crystal	space group	system	functional	remark	V/N [Å3/atom]	experiment
wurtzite SiGe	-	P = 4 GPa	r2SCAN	-	20.4	-
RbK2ReO4	I-4	at 15 GPa	WC	-	14.7	-
PtCl3I	C2/m	biaxial ε∥ = +1.2%, (001) plane	PET-MAD-S 1.6+D3(BJ) (machine-learned potential)	-	25.0	-
AgAuC2N2S2	Pmn21	-	HSE06	-	22.2	-
Sn2PtS4Se2	P3m1	-	PET-OMat-S+D3(BJ) (machine-learned potential)	-	21.6	-
KAlO2	Pna21	-	r2SCAN+rVV10	-	14.3	KAlO2 (Pbca): volume 14.35 Å³/atom (diffraction)
CaZnAl	Imma	-	SCAN+rVV10	-	19.9	-
Cd2SnGeP4	I-4	-	r2SCAN+rVV10	-	23.7	-
Sc2GaAlN4	P4/mmm	P = 3 GPa	WC	-	10.2	-
SrZrPt2	P4/mmm	-	r2SCAN	-	21.8	-
Fr2MoOI5	I4mm	uniaxially strained by -1.5% along [110]	PBEsol	not the ground state	40.7	-
CdPdAu6	I4/mmm	P = 2 GPa	HSE06	-	17.2	-